{"compound": "2H-S2Sn", "observed": "band gap = 2.2 eV (CdI2 type, berndtite)", "method": "DFT (LDA)", "calculated widest DOS gap near the Fermi level E_F [eV]": 1.162, "calculated occupied-unoccupied gap [eV]": 1.162}
{"compound": "ilmenite NiO3Ti", "observed": "ordered moment = 2.25 μB (powder, for Ni, neutron diffraction)", "method": "DFT (r2SCAN)", "remark": "not the ground state", "maximum local spin moment [Bohr magnetons]": 1.627}
{"compound": "anatase HfO2", "space_group": "I41/amd", "system": "(001) surface, 5.3 Å film", "observed": "HfO2 (phase not stated): band gap = 5.6 eV (approximate, gate dielectric)", "method": "DFT (PBE)", "calculated electronic band gap [eV]": 3.8}
{"compound": "Ir2O8TiW", "space_group": "Immm, #71", "system": "(010) face, 9.7 Å film", "method": "DFT (PBE)", "surface energy per unit area [J m-2]": 1.4}
{"compound": "NOTiZr", "space_group": "R3m, #160", "system": "neutral missing Zr atom, 28-atom cell", "method": "DFT (r2SCAN)", "mean radial displacement of the defect's first coordination shell (positive outward) [Å]": 0.062, "maximum host-atom displacement Δr_max [Å]": 0.173}
{"compound": "NbNO", "space_group": "I41md", "system": "(110) surface, 9.7 Å film", "method": "DFT (PBE)", "conduction band minimum below the vacuum level [eV]": 4.6}
{"compound": "Al2As2GaP", "space_group": "P3m1, #156", "system": "(11-20) face, 5.9 Å film", "method": "HSE06@PBE", "conduction band minimum below the vacuum level [eV]": 4.8}
{"compound": "NaCaHSiO4", "space_group": "P21", "system": "neutral Na interstitial, 32-atom cell", "method": "DFT (r2SCAN)", "calculated widest DOS gap near the Fermi level E_F [eV]": 5.108, "calculated occupied-unoccupied gap [eV]": 0.000}
{"compound": "Cr2In", "space_group": "I4/mmm, #139", "system": "(101) face, 8.6 Å film", "method": "DFT (LDA)", "work function Φ [eV]": 4.0}
{"compound": "MgAl", "space_group": "R-3m", "method": "DFT (PBEsol)", "average volume per atom [A^3/atom]": 19}
{"compound": "ordered Mg0.5Zn0.5O", "space_group": "Pmn21, #31", "system": "(100) face, 6.5 Å film", "method": "HSE06@PBE", "valence band maximum below the vacuum level [eV]": 7.2}
{"compound": "Al3CoNi2", "space_group": "P-3m1, #164", "system": "(10-10) face, 7.0 Å film", "method": "DFT (r2SCAN)", "work function Φ [eV]": 4.5}
{"compound": "BeMgO2", "space_group": "P3m1, #156", "system": "(11-20) face, 7.5 Å film", "method": "SevenNet-l3i5 (machine-learned potential)", "surface energy per unit area [J m-2]": 0.5}
{"compound": "GeN2OSi", "space_group": "P21, #4", "system": "(100) face, 9.6 Å film", "method": "WC", "remark": "doubtful: it includes the strain energy of another functional's geometry", "surface energy per unit area [J m-2]": 1.7}
{"compound": "Al2GaInO6", "space_group": "R3, #146", "system": "Zn-on-Ga substitution, 1 in 4", "method": "DFT (PBEsol)", "unit-cell edge length a [Å]": 5.046, "unit cell dimension c [Å]": 13.44, "average distance from the dopant site to its 6 nearest neighbors [Å]": 2.083, "lattice volume change on a per-atom basis [%]": 0.537}
{"compound": "IrO4W", "space_group": "Cmmm, #65", "system": "(100) face, 6.5 Å film", "method": "DFT (PBEsol)", "surface energy per unit area [J m-2]": 1.6}
{"compound": "PtSeTe", "space_group": "P3m1", "system": "sheet, 1 layer", "method": "optB88-vdW", "remark": "doubtful: it includes the strain energy of another functional's geometry", "heat of formation [eV/atom]": -0.2}
{"compound": "InMg5", "space_group": "P-62m, #189", "system": "Sn-on-In substitution, 1 in 6", "method": "DFT (PBEsol)", "remark": "doubtful", "mean density of states in a window of roughly ±0.4 eV centred on E_F [states/eV per atom]": 0.393}
{"compound": "Hf4Ti2SiGeO16", "space_group": "P-4m2", "system": "neutral O vacancy (site 2 of 4), 24-atom cell", "method": "DFT (PBEsol)", "maximum host-atom displacement Δr_max [Å]": 0.146}
{"compound": "Bi4S3Te3", "space_group": "Cm", "method": "PBE+D3(BJ)", "heat of formation [eV/atom]": -0.3}
{"compound": "InGa5As6", "space_group": "P31m", "method": "DFT (PBEsol)", "unit-cell edge length a [Å]": 6.997, "unit cell dimension c [Å]": 6.654, "mass density [g/cm3]": 5.374, "average nearest-neighbor distance ⟨d_NN⟩ [Å]": 2.463, "shortest nearest-neighbor distance [Å]": 2.432}
{"compound": "thortveitite-type In2Ge2O7", "space_group": "C2/m", "observed": "a = 6.647, b = 8.773, c = 4.918 Å (300 K, X-ray diffraction, on the paper's own axes)", "method": "DFT (PBEsol)", "mass density [g/cm3]": 5.644, "average nearest-neighbor distance ⟨d_NN⟩ [Å]": 1.823, "unit-cell edge length a [Å]": 6.659, "b-axis lattice constant [Å]": 8.870, "unit cell dimension c [Å]": 4.961, "angle β between the conventional lattice vectors a and c [deg]": 102.1}
{"compound": "chalcopyrite CuInSe2", "space_group": "I-42d", "system": "(110) surface, 6.1 Å film", "observed": "bulk CuInSe2 (I-42d): band gap = 1.04 eV (298 K)", "method": "WC", "calculated lowest direct bandgap [eV]": 0.981}
{"compound": "CoSi2", "system": "(111) slab, about 12 Å thick, with V for the outermost Si", "method": "DFT (PBEsol)", "remark": "doubtful", "maximum local spin moment [Bohr magnetons]": 0.227}